First-principles data

Compound & Symmetry & Case & measured & Functional & Volume [Å³/atom] \\
\hline
ZrAgIn & No. 63 & - & - & r2SCAN+SOC & 20 \\
hcp zinc & No. 194 & started as hcp & volume = 15.21 Å³/atom (diffraction) & hybrid DFT (HSE06) & 15 \\
VIr$_{2}$Rh & No. 123 & - & - & DFT (PBEsol) & 14 \\
TiGeO$_{4}$ & No. 119 & -1.2% biaxial strain in the (110) plane & - & HISS & 11 \\
Si$_{9}$C & No. 160 & - & - & DFT (PBEsol) & 18 \\
InGa$_{4}$P$_{3}$As$_{2}$ & No. 44 & - & - & PET-OMAD-S (machine-learned potential) & 22 \\
Ag$_{5}$Pt & No. 47 & - & - & hybrid DFT (HSE06) & 17 \\
TaCrC & No. 156 & - & - & PET-OMat-S (machine-learned potential) & 12 \\